Calculated properties

Ba2UCoO6 [Fm-3m] / DFT-HSE06 / maximum local spin moment: 2.584 μB
K2NiF4-type La2NiO4, +4.5% uniaxial strain along [001], other dimensions held / LDA+U (remark: not the ground state) / maximum local spin moment: 1.778 μB [lab value: unstrained La2NiO4 (P42/ncm): ordered moment 1.7 μB (for Ni, roughly)]
C8H24N6NiO4 [No. 2] / rVV10 / maximum local spin moment: 1.476 μB
weberite-type Gd3NbO7 [No. 20], at 10 GPa / DFT-HSE06 / maximum local spin moment: 6.838 μB
Na2HgMnCl6 [R3], spins alternating (0001) planes / v2-sregTM / maximum local spin moment: 4.433 μB
RbCrVCl6 [P-31c] / DFT-PBEsol / maximum local spin moment: 3.120 μB / energy relative to the P312 ordering: -0.007 meV/atom
Mn4Se3S [No. 215], on the lattice of Mg4Se3S / DFT-HSE06 / maximum local spin moment: 4.552 μB
Ce2NOCl [P3m1], P3m1 order with 100% unlike pairs / DFT-HSE06 / maximum local spin moment: 0.878 μB
HfTiVS6 [P312] / sX-LDA / maximum local spin moment: 1.956 μB
double perovskite Ba2CoWO6 / DFT-HSE06 / maximum local spin moment: 2.719 μB [lab value: ordered moment 2 μB (cubic double perovskite, rock-salt ordered, powder, for Co, 2 K, neutron diffraction)]
BaSrCrNbO6 [F-43m], spins alternating (001) planes / PBEsol+SOC / maximum local spin moment: 2.578 μB / maximum on-site orbital magnetic moment (absolute value): 0.037 μB
Fe-Zn compound FeZn6 [No. 225], +3% biaxial strain in the (111) plane, other dimensions held / DFT-PBEsol (remark: doubtful) / maximum local spin moment: 1.492 μB